First-principles data

formula  symmetry  case  measured  theory  cell volume per atom [Å3/atom]
hexagonal lanthanum oxysulphide  P3̄m1  biaxial ε_∥ = -1.2%, (101̄0) plane  unstrained La2O2S (P-3m1): volume 19.70 Å³/atom (diffraction)  DFT (PBEsol)  18.9